Experimentally, TaB2 (P6/mmm) has a formation enthalpy of -189 kJ/mol (at 298 K, by fluorine bomb calorimetry). r2SCAN gives TaB2 (R-3m) an enthalpy of formation of -0.69 eV atom⁻¹. MACE-MPA-0 (machine-learned potential) predicts that PdAuSb$_{2}$ (P$\bar{3}$m1) has a Voigt–Reuss–Hill shear modulus of 20.28 GPa, a Hill-averaged Young's modulus of 56.37 GPa, a C11 of 109.8 GPa, a C12 of 78.81 GPa, a C13 of 63.39 GPa and a C33 of 137.6 GPa. BEEF-vdW predicts that V$_{5}$CuC$_{2}$ (Immm) has an enthalpy of formation of -0.28 eV atom⁻¹. MVS gives Zn2Hg2SSe3 (P3m1) a directionally averaged hole effective mass (harmonic mean) of 0.409 m_0. r2SCAN gives MgZr$_{4}$InC$_{2}$ (P$\bar{6}$m2) a lattice constant a of 3.347 Å, a c lattice constant of 15.48 Å, a ρ$_{calc}$ of 5.838 g/cm^3 and a mean nearest-neighbor separation of 2.538 Å. HSE06 gives BaTi$_{2}$AlO$_{6}$ (Cm) (uniaxial [001] strain of +1%) a calculated bandgap of 1.79 eV. HSE06 gives Pd$_{6}$MnNiS$_{8}$ (P2/m) (uniaxial [100] strain of +0.5%) a magnetic moment of 0.30 μB per atom. PBEsol gives NaClF (I4/mmm) (biaxially strained by +1.6% in the (110) plane) an average electron effective mass of 0.91 m_0. AM05 predicts that La$_{3}$Cr$_{2}$N$_{6}$ (I4/mmm) (AFM, alternating (100) planes) (remark: doubtful: it includes the strain energy of another functional's geometry) has an energy referenced to the state obtained from a ferromagnetic (FM) initial guess of -10.72 meV per Cr atom. SevenNet-0 (machine-learned potential) predicts that HfZrV6N8 (Fmmm) has a lowest zone-center optical phonon frequency (negative if imaginary) of -180.5 cm^-1. HSE06 gives ScAl2Ga2N5 (I-4m2) (+1% biaxial strain in the (001) plane) a (001) out-of-plane strain of -1.158 %. HSE06+BSE predicts that RaO (P6$_{3}$/mmc) has a 50th-percentile optical transition energy of 6.650 eV. PBEsol predicts that Ba$_{2}$CaSe$_{3}$ (P$\bar{3}$m1) (at the lattice parameters of Ba$_{2}$CaS$_{3}$) has a bulk modulus of 68 GPa. GFN1-xTB (tight binding) gives Ti$_{6}$C$_{5}$O (C2/m) a volume of 9.8 A^3/atom. r2SCAN+D3(BJ) predicts that CFN (Imm2) (at p = 3 GPa) (remark: doubtful) has a calculated direct band gap of 6.404 eV. r2SCAN predicts that Mg$_{3}$Y$_{2}$Co$_{2}$ (Cmmm) has a volume of 21.6 A^3/atom.